Task: estimate the r2SCAN+rVV10 result for Ge1 Ni1 Pt1 Si1 in Pm, No. 6 (remark: doubtful: it includes the strain energy of another functional's geometry).
Answer: enthalpy of formation -0.49 eV per atom

Q: What does DFT (PBEsol) give for Br1 Cs1 Ge1 I2 in Pmmm, No. 47 (under uniaxial strain of +1% in the [100] direction)?
A: The average electron effective mass is 0.19 m_0.

Q: What does r2SCAN meta-GGA give for ordered CdTe0.25Se0.25S0.5 in Cm, No. 8?
A: The enthalpy of formation is -0.70 eV per atom.

Task: estimate the DFT (PBE) result for HfSn3S8 in R-3m (-1.5% uniaxial strain along [1-100]).
Answer: harmonic average of the effective mass of holes over crystal directions 0.947 m_0, energy difference ΔE with respect to the unstrained lattice 1.122 meV per atom and uniaxial normal stress (compression negative) -0.933 GPa

Task: estimate the r2SCAN meta-GGA result for Pb2SeTe in P4mm (+1% uniaxial strain along [001]) (remark: without LO-TO splitting).
Answer: highest-frequency Γ mode without LO–TO splitting 110 cm⁻¹

Task: estimate the DFT (PBE) result for Au1 Li1 O6 Ta2 in R3, No. 146.
Answer: average electron effective mass 0.92 m_0

Task: estimate the PET-OMat-S (machine-learned potential) result for Co3PdB2 in Fmm2.
Answer: enthalpy of formation -0.11 eV per atom

Task: estimate the r2SCAN meta-GGA result for hcp Pt in P63/mmc.
Answer: mean atomic volume 15.4 Å³ per atom
Experiment gives Pt (Fm-3m) a volume of 15.09 Å³/atom (diffraction).

Task: estimate the PET-MAD-S 1.6 (machine-learned potential) result for Hf1 N3 Ti1 V1 in P3m1, No. 156.
Answer: mean atomic volume 10.0 Å³ per atom

Q: What does DFT (PBE) give for ScTlS2 in P63/mmc (+2.4% biaxial strain in the (10-10) plane)?
A: The calculated E_gap is 0.88 eV.
When unstrained ScTlS2 (P63/mmc) is measured, the band gap is 1.51 eV (optical).

Task: estimate the DFT (PBE) result for Co12 Li2 P7 in P-6, No. 174.
Answer: mean atomic volume 11.3 Å³ per atom

Q: What does r2SCAN meta-GGA give for ordered Ge0.375Si0.625 in Cmm2, No. 35 (uniaxial ε_[010] = +1.6%, ε_⊥ = 0) (remark: without LO-TO splitting)?
A: The highest-frequency Γ mode without LO–TO splitting is 487 cm⁻¹.

Task: estimate the SevenNet-0 (machine-learned potential) result for barium aluminum tantalate (Ba2AlTaO6) in Fm-3m, No. 225.
Answer: Voigt–Reuss–Hill shear modulus 80.95 GPa, Young's modulus (Voigt–Reuss–Hill average) 206.9 GPa, Poisson's ratio from the Hill-averaged bulk and shear moduli 0.278, v_L (polycrystal) 5.989 km/s, polycrystalline shear wave velocity 3.321 km/s and Debye temperature from elastic constants 467.3 K

Q: What does DFT-LDA give for La2 Sc1 Ta1 in Pmm2, No. 25?
A: The mass density is 8.570 g/cm3, the average distance from each atom to its closest neighbor is 3.113 Å, the unit-cell parameter a is 3.141 Å, the unit cell dimension b is 5.421 Å, the c-axis length is 5.732 Å and the ⟨d_NN⟩ (Ta site, 12-fold coordination) is 3.238 Å.

Q: What does DFT (PBEsol) give for CsCl-type MgAu?
A: The mean atomic volume is 17.3 Å³ per atom.
In experiments on it, the volume is 17.48 Å³/atom (diffraction).

Q: What does PBE+D3(BJ) give for NbWSSe3 in P3m1 (+1% biaxial strain in the (0001) plane)?
A: The mean atomic volume is 20.1 Å³ per atom.

Task: estimate the DFT (PBEsol) result for cubic titanium trialuminide.
Answer: second-order elastic constant C44 83.08 GPa, Poisson's ratio from the Hill-averaged bulk and shear moduli 0.230, v_L (polycrystal) 7.820 km/s, polycrystalline shear wave velocity 4.632 km/s and Debye temperature from elastic constants 613.5 K
When TiAl3 (I4/mmm) is measured, the Poisson's ratio is 0.18. When TiAl3 (I4/mmm) is measured, the Debye temperature is 681 K (single crystal, 295 K, from elastic constants, ultrasonic velocities).

Task: estimate the DFT (PBE) result for ordered Ba0.5Ca0.5ZrO3 in Cmmm, No. 65.
Answer: calculated E_gap 3.16 eV

Q: What does PET-OMAD-S (machine-learned potential) give for beta-trisilicon tetranitride in P63/m, No. 176 (shear strain of +4.5% between the [0001] and [11-20] directions)?
A: The energy difference ΔE with respect to the unstrained lattice is 5.949 meV per atom and the shear component of the stress tensor is 4.097 GPa.

Task: estimate the r2SCAN meta-GGA result for ordered Cd0.6Hg0.2Zn0.2Se in P1, No. 1 (Cm ordered phase, 33% dissimilar pairs).
Answer: unit-cell parameter a 4.261 Å, unit cell dimension b 6.056 Å, c-axis length 11.33 Å, mass density 5.997 g/cm3 and average distance from each atom to its closest neighbor 2.577 Å

Task: estimate the DFT (PBE) result for a sheet of TaWS4 (on the lattice of TaWSe4).
Answer: E_vac − E_F 6.07 eV

Task: estimate the DFT (PBE) result for ordered Cd0.5Hg0.5S0.5Te0.5 in P4/mmm, No. 123 (under 4.5 GPa).
Answer: mean atomic volume 23.6 Å³ per atom

Task: estimate the r2SCAN+rVV10 result for ordered PtNiGe0.5Si0.5 in Cm, No. 8 (keeping the Pt2Pd2GeSi lattice).
Answer: density of states within about 0.4 eV of the Fermi energy 0.444 states/eV per atom

Task: estimate the GFN1-xTB (tight binding) result for ordered AlP0.375As0.625 in Cm, No. 8 (Cm ordered phase, 33% dissimilar pairs).
Answer: relative energy vs. the Cm ordering with 46% heteroatomic pairs 4.177 meV per atom